DFT results

We ran HISS on the (010) orthorhombic CoCuInBi surface [Pmc21, no. 26] (d_slab = 16.4 Å) and found that its calculated energy gap is 0.0 eV.
When the (110) cubic AgCuSn surface [F-43m, no. 216] (d_slab = 10.7 Å) is calculated with optB86b-vdW, the calculated energy gap is 0.0 eV.
When the (001) cubic Rh4InSe8 surface [F-43m, no. 216] (d_slab = 5.3 Å) is calculated with DFT-HSE06, the calculated energy gap is 0.0 eV.
Measurements on Ba3SiO (Pnma) find a band gap of 0.62 eV (orthorhombic inverse perovskite, ceramic, 300 K, diffuse reflectance). We ran DFT-HSE06 on Ba3SiO [Pnma] and found that its calculated energy gap is 0.7 eV.
When monoclinic Sr6S5Se [C2/m, no. 12] is calculated with rSCAN, the calculated energy gap is 2.8 eV.
When orthorhombic YPdAs [Pnma, no. 62] is calculated with DFT-r2SCAN, the calculated energy gap is 0.0 eV.
We ran HSE12s on the (11-20) trigonal Pd2TeSe6 surface [P-31m, no. 162] (d_slab = 10.1 Å) and found that its calculated energy gap is 0.6 eV.
We ran BEEF-vdW on the (10-10) hexagonal YbPdPb surface [P-62m, no. 189] (d_slab = 13.5 Å) (remark: 4f levels left out) and found that its calculated energy gap is 0.0 eV.
We ran DFT-HSE06 on monoclinic La4PdPSe2 [P2/m, no. 10] and found that its calculated energy gap is 0.0 eV.
When a (10-10)-cut slab of Zr3O (~8 Å thick) is calculated with vdW-DF3-opt1, the calculated energy gap is 0.0 eV.
We ran DFT-HSE06 on the (101) tetragonal W3B2 surface [P4/mbm, no. 127] (d_slab = 8.4 Å) and found that its calculated energy gap is 0.0 eV.
When a (100)-cut slab of Zr2Ni2Sb (thickness: approx. 10 Å, indexing: ordered cell, substitution: Au for outermost Ni) is calculated with DFT-HSE06, the calculated energy gap is 0.0 eV.
When the (11-20) rhombohedral CaZrNi2Sb2 surface [R3m, no. 160] (d_slab = 4.3 Å) is calculated with DFT-r2SCAN, the calculated energy gap is 0.5 eV.
We ran HSE03 on a (100)-cut slab of Zr2ZnIn (approximately 11 Å in thickness, {110}-oriented in the parent tetragonal frame, cadmium in place of the outermost indium) and found that its calculated energy gap is 0.0 eV.
We ran MS0 on the (100) surface of TaMo [C2/m] (4.0 Å film) and found that its calculated energy gap is 0.0 eV.
When monoclinic BaBi2O4 [C2/m, no. 12] is calculated with rev-vdW-DF2, the calculated energy gap is 2.5 eV.
We ran r²SCAN+D4+SOC on the (101) tetragonal BeAg2I4 surface [I-42m, no. 121] (d_slab = 16.7 Å) and found that its calculated energy gap is 2.9 eV.
We ran r²SCAN+rVV10 on V4Cr3 [Cm] and found that its calculated energy gap is 0.0 eV.
When the (010) surface of MgLa2ZrO6 [P21/c] (11.5 Å film) is calculated with WC, the calculated energy gap is 3.7 eV.
We ran DFT-HSE06 on the (110) surface of MgYPt2 [P4/mmm] (9.8 Å film) and found that its calculated energy gap is 0.0 eV.
When the (001) tetragonal V4AgS8 surface [I-4m2, no. 119] (d_slab = 4.8 Å) is calculated with PBEsol+DMFT, the calculated energy gap is 0.0 eV.
When the (10-10) hexagonal Zr6CuAs2 surface [P-62m, no. 189] (d_slab = 12.8 Å) is calculated with DFT (LDA), the calculated energy gap is 0.0 eV.
We ran vdW-DF-cx on trigonal ordered Ta0.75Nb0.25Se2 [P-3m1, no. 164] and found that its calculated energy gap is 0.0 eV.
When orthorhombic Ca2Zn7Cu5Ge4 [Fmm2, no. 42] is calculated with N12, the calculated energy gap is 0.0 eV.
When the (100) tetragonal SrPtCuAs2 surface [P4/nmm, no. 129] (d_slab = 6.5 Å) is calculated with DFT-r2SCAN, the calculated energy gap is 0.0 eV.
When the (0001) hexagonal MgGa2 surface [P63/mmc, no. 194] (d_slab = 6.8 Å) is calculated with HISS, the calculated energy gap is 0.0 eV.
We ran HSEsol on the (110) orthorhombic CoPt2Ni surface [Pmm2, no. 25] (d_slab = 8.6 Å) and found that its calculated energy gap is 0.0 eV.
We ran DFT-HSE06 on the (11-20) surface of NaYTl2Cl6 [R-3] (11.3 Å film) and found that its calculated energy gap is 4.8 eV.
When the (010) orthorhombic MgPb2Sn2Se5 surface [Imm2, no. 44] (d_slab = 12.0 Å) is calculated with DFT-HSE06, the calculated energy gap is 1.1 eV.
We ran HISS on Y4CoIrPd [P2/m] and found that its calculated energy gap is 0.0 eV.
We ran DFT-HSE06 on the (110) orthorhombic Cu2HgGeS2Te2 surface [Fmm2, no. 42] (d_slab = 14.5 Å) (remark: doubtful: the cells may differ in a second way, such as a distortion that only some of them made, so their differences needn't come from the stated change) and found that its calculated energy gap is 0.7 eV.
When the (110) tetragonal Zr4RuRh surface [P4/mmm, no. 123] (d_slab = 9.3 Å) is calculated with DFT-HSE06, the calculated energy gap is 0.0 eV.